According to PET-OMat-S (machine-learned potential), tetragonal MgCdSc8Zr2 [#139] (+1.6% equibiaxial strain in (110)) (remark: without LO-TO splitting) has a top optical phonon of 235 cm-1. According to revPBE0, beta-SrBr2 (remark: without LO-TO splitting) has a top optical phonon of 106 cm-1. According to SevenNet-l3i5 (machine-learned potential), TaRhNi2 [P4/mmm] (remark: without LO-TO splitting) has a top optical phonon of 236 cm-1. At the rVV10 level, rhombohedral ScI3 [#148] (-1.5% equibiaxial strain in (0001)) (remark: without LO-TO splitting) shows a top optical phonon of 248 cm-1. According to HISS, tetragonal CaFeRuGe2 [#119] (remark: without LO-TO splitting) has a top optical phonon of 263 cm-1. At the HSEsol level, tetragonal ZrNbRe2 [#123] (+1.12% [100]/[001] shear strain) (remark: without LO-TO splitting) shows a top optical phonon of 299 cm-1. According to r2SCAN+D3(BJ), trigonal In2Ga2STe3 [#156] (+3% equibiaxial strain in (0001)) (remark: without LO-TO splitting) has a top optical phonon of 277 cm-1. At the r2SCAN meta-GGA level, hexagonal SrHgSn [#186] (remark: without LO-TO splitting) shows a top optical phonon of 137 cm-1. According to PET-OMAD-S (machine-learned potential), Ga5Al2P3Sb4 [R3m] (+1.5% biaxial strain in the (0001) plane) (remark: without LO-TO splitting) has a top optical phonon of 419 cm-1. At the DFT (PBEsol) level, BaLaBS4 [C2/m] (remark: without LO-TO splitting) shows a top optical phonon of 859 cm-1. According to optB88-vdW, rhombohedral Sr4TeSe3 [#166] (remark: without LO-TO splitting) has a top optical phonon of 188 cm-1. According to r2SCAN meta-GGA, triclinic BaAg2GeSSe3 [#1] (+2% uniaxial deformation along [100]) (remark: without LO-TO splitting) has a top optical phonon of 360 cm-1. At the DFT (PBEsol) level, HfTi2NbN4 [P3m1] (remark: without LO-TO splitting) shows a top optical phonon of 686 cm-1. According to r2SCAN meta-GGA, tetragonal LiAgSc2S4 [#82] (remark: without LO-TO splitting) has a top optical phonon of 353 cm-1. At the DFT (PBEsol) level, KNa2Cu3P2 [R-3m] (remark: without LO-TO splitting) shows a top optical phonon of 390 cm-1. At the PET-OMat-S (machine-learned potential) level, NiCu2Sn4 [C2/m] (remark: without LO-TO splitting) shows a top optical phonon of 219 cm-1. At the optPBE-vdW level, rhombohedral MgBr2 [#166] (remark: without LO-TO splitting) shows a top optical phonon of 291 cm-1. At the SOGGA level, cubic IrPdCuGa [#216] (-1% equibiaxial strain in (001)) (remark: without LO-TO splitting) shows a top optical phonon of 229 cm-1. According to HSE06 hybrid DFT, orthorhombic Mo2WSi6 [#21] (remark: without LO-TO splitting) has a top optical phonon of 437 cm-1. According to HSEsol, orthorhombic TaNiAl [#74] (remark: without LO-TO splitting) has a top optical phonon of 537 cm-1. At the DFT (PBEsol) level, rhombohedral SrTiO3 [#148] (+1.5% equibiaxial strain in (10-10)) (remark: without LO-TO splitting) shows a top optical phonon of 681 cm-1. As measured, unstrained SrTiO3 (cubic perovskite, Pm-3m) has a highest zone-centre phonon of 546 cm⁻¹ (earlier experimental reports). According to SOGGA, In5GaAs2Sb4 [C2] (remark: without LO-TO splitting) has a top optical phonon of 218 cm-1. At the DFT (PBEsol) level, rhombohedral Ge3SiO8 [#148] (remark: without LO-TO splitting) shows a top optical phonon of 737 cm-1. According to r2SCAN+D3(BJ), CsRbBr2F2 [I4mm] (remark: without LO-TO splitting) has a top optical phonon of 286 cm-1.